{"formula": "Ge3 La5 N1", "sg": "P63/mcm", "xc": "r2SCAN+rVV10", "magnetic moment [μ_B/atom]": 0.00}
{"formula": "PbF2", "sg": "P63mc", "xc": "r2SCAN meta-GGA", "remark": "without LO-TO splitting", "highest optical phonon frequency at Γ [cm-1]": 303, "experiment": "PbF2 (Fm-3m): highest zone-centre phonon 257 cm⁻¹ (300 K, Raman scattering)"}